CoFeRuSi (F-43m) | WC | volume: 11.7 Å³/atom
CSi7 (P-43m), -4.5% (001) biaxial strain | Tersoff (force field) | volume: 16.2 Å³/atom
NaPO3 (R-3c), +1.5% biaxial strain in the (0001) plane | PBE | volume: 14.9 Å³/atom; vs lab value: unstrained NaPO3 (P21/c): volume 13.12 Å³/atom (diffraction)
Sr2AlTaO6 (R-3) | PBEsol | volume: 11.8 Å³/atom
zinc blende CdTe, +2% (111) biaxial strain | PBE | volume: 37.2 Å³/atom; vs lab value: unstrained CdTe (F-43m): volume 34.01 Å³/atom (diffraction)
Co3Fe2PrSi3 (Cmcm) | PBE | volume: 14.1 Å³/atom
GeSi3C4 (Cm), +2% biaxial strain in the (001) plane | PBE | volume: 11.7 Å³/atom
AlAs3B2 (Cmc2_1), P = 16 GPa | r²SCAN | volume: 14.6 Å³/atom
Ge2Te5Ti2 (P-3m1), uniaxial strain ε = +2% along [11-20] | rev-vdW-DF2 | volume: 26.0 Å³/atom
ordered Mg0.25Zn0.75O (Pc) | PBEsol | volume: 11.9 Å³/atom
L12 MnNi3 | PBE | volume: 11.3 Å³/atom; vs lab value: volume 11.60 Å³/atom (diffraction)
ordered GeSe0.375Te0.625 (Cm) | PBEsol | volume: 24.4 Å³/atom